DFT results

compound & symmetry & case & experiment & method & remark & volume per atom [Å^3/atom] \\
\hline
LuTaO4 & I-4m2 & - & LuTaO4 (P2/c): volume = 11.92 Å³/atom (diffraction) & SCAN+rVV10 & - & 14 \\
anticotunnite dilithium oxide & - & uniaxial [100] strain of +0.8% & unstrained Li2O (Fm-3m): volume = 8.19 Å³/atom (diffraction) & rigid-ion Morse (force field) & - & 8 \\
AgGaO$_{2}$ (silver gallate) & I$\bar{4}$2d, tetragonal & uniaxial [110] strain of +2.4% & unstrained AgGaO2 (Pna21): volume = 13.59 Å³/atom (293 K, diffraction) & GGA-PBEsol & - & 13 \\
NiB (nickel monoboride) & C2/m, monoclinic & - & NiB (Cmcm): volume = 8.02 Å³/atom (diffraction) & GGA-PBEsol & - & 9 \\
Co$_{4}$MoTi$_{5}$ & P4/mmm, tetragonal & (110)-plane biaxial strain: +0.75% & - & r²SCAN+rVV10 & - & 13 \\
orthorhombic zinc silicon nitride & - & (001)-plane biaxial strain: -1% & - & r²SCAN+D3(BJ) & - & 10 \\
CaMn2Sb2 & P21/m & - & - & PET-OMat-S (machine-learned potential) & doubtful: it relaxed to a cell whose proportions differ from the given one's by over 8% & 23 \\
Sn$_{2}$GePb$_{5}$ & Cmm2, orthorhombic & - & - & AM05 & - & 37 \\
CdMg$_{5}$Te$_{6}$ & P31m, trigonal & - & - & r2SCAN meta-GGA & - & 34 \\
Pt$_{2}$Mn & Immm, orthorhombic & - & - & r2SCAN meta-GGA & not the ground state & 15 \\
Ga$_{7}$Sb$_{5}$As$_{2}$ & R3m, rhombohedral & under 4 GPa & - & GGA-PBEsol & - & 25 \\
ordered Cs$_{0.5}$Rb$_{0.5}$Te & Pmc2$_{1}$, orthorhombic & (001)-plane biaxial strain: +1% & - & r2SCAN meta-GGA & - & 44 \\
Ga$_{3}$PdSr$_{2}$ & P$\bar{6}$m2, hexagonal & - & - & vdW-DF2 & - & 28 \\
Ta3ZrW2 & P4/mmm & +2% uniaxial strain along [001] & - & DFT-LDA & - & 17 \\
ZnTe & P6422 & -2.4% uniaxial strain along [1-100] & unstrained ZnTe (F-43m): volume = 28.22 Å³/atom (diffraction) & r2SCAN meta-GGA & - & 26 \\
La$_{2}$Zr$_{2}$O$_{7}$ (lanthanum zirconium oxide) & C2/m, monoclinic & - & La2Zr2O7 (Fd-3m): volume = 14.26 Å³/atom (diffraction) & MACE-MPA-0 (machine-learned potential) & - & 19 \\
LiMgTlO3 & Imm2 & - & - & r2SCAN meta-GGA & - & 11 \\
HfCu$_{2}$MgTe$_{4}$ & I$\bar{4}$2m, tetragonal & - & - & r²SCAN+D3(BJ) & - & 29 \\
Ba$_{2}$O & P4/nmm, tetragonal & - & - & SevenNet-l3i5 (machine-learned potential) & doubtful: it relaxed to a cell whose proportions differ from the given one's by over 8% & 41 \\
Tl2MoCl6 & Fm-3m & - & - & r2SCAN meta-GGA & - & 27 \\
AlZn$_{2}$NaS$_{4}$ & I$\bar{4}$2m, tetragonal & - & - & HSE06 hybrid DFT & - & 21 \\
Al$_{4}$In$_{2}$N$_{3}$As$_{3}$ & P3m1, trigonal & - & - & HSE06 hybrid DFT & - & 18 \\
KAlH2 & Cmcm & - & - & r2SCAN meta-GGA & - & 19 \\
TaMoPd2 & Cmmm & - & - & PET-OMAD-S (machine-learned potential) & - & 15 \\